compound	symmetry	system	measured	functional	remark	computed energy gap [eV]
Al5C3N	P6_3mc	[11-20] axis strained by +1%, remaining dimensions unchanged	unstrained Al5C3N (alloy, P63/mmc): band gap 2.2 eV	DFT-LDA	-	0.68
LaReSi2	Cmcm	-	-	HSE	-	0.00
BeHg2Se2Te	Imm2	-	-	r²SCAN	-	0.39
Li4HCl2Br	P2/m	-	-	vdW-DF3-opt2	-	3.98
ZrVRu2	Fm-3m	-	-	PBEsol+SOC	-	0.00
AuSn2	C2/m	-	AuSn2 (Pbca): band gap 0 eV (a metal, no gap)	GGA-PBEsol	-	0.00
ordered MgSe0.5Te0.5	R-3m	-	-	GGA-PBEsol	-	0.48
WMnO4	Cmmm	-	-	optB88-vdW	-	0.00
Cs2NaRhF6	Fm-3m	+4.5% biaxial strain in (001), no Poisson relaxation	-	r²SCAN50	-	8.79
zinc-blende beryllium monosulfide	F-43m	(111) biaxial strain, ε = -0.5%	unstrained BeS (F-43m): band gap 5.5 eV	optPBE-vdW	-	3.30
FeSi-type RuGe	-	+2% uniaxial strain parallel to [111]	unstrained RuGe (B20 cubic, P213): band gap 0.15 eV (ceramic, electrical resistivity)	r²SCAN	doubtful: the gap is so narrow that the bands may be crossed or inverted	0.14
GaAl2BSb4	Pm	-	-	DD-RSH-CAM	-	0.69
Sr2ZnO3	Pnma	-	-	HSE	-	4.30
Cs2TlInBr4	P2/m	-	-	evGW@r²SCAN	-	4.89
AgSc2AsSe2	I-4m2	-	-	HSE	-	1.93
ordered MgSe0.75Te0.25	Cm	+1% uniaxial strain parallel to [010]	-	HSE	-	2.98
BaTiTa2O8	C2/m	on the lattice of BaTiV2O8	-	r²SCAN	-	3.43
Cd7S2Se2Te3	C2/m	-	-	r²SCAN	-	0.00
Ta2MoN3	R32	+2% uniaxial strain along [0001], other dimensions held	-	HISS	-	0.00
MgLaScCd	F-43m	-1% uniaxial strain parallel to [100]	-	GGA-PBEsol	-	0.00
NaSr2AcTe2Se2	P2/m	+3% uniaxial strain parallel to [010]	-	DD-r²SCANH	-	2.64
ordered Ge0.2Si0.8	Imm2	-	Ge0.2Si0.8 (alloy, amorphous): optical gap 1.62 eV (film, hydrogenated (a-Si1-xGex:H), glow discharge)	HSE	-	1.01
ordered Rb2S0.5Se0.5	P4/mmm	(001) biaxial strain, ε = +1%	-	HSE	-	2.75
SbAsO4	I4_1md	using the RuAsO4 cell parameters	-	BLYP+U	-	0.52